Benchmark for RbGaCl4 (Pnma)

Volume. In the lab it is 30.68 Å³/atom (293 K, diffraction). Calculations give 29.47 Å³/atom with r2SCAN+rVV10.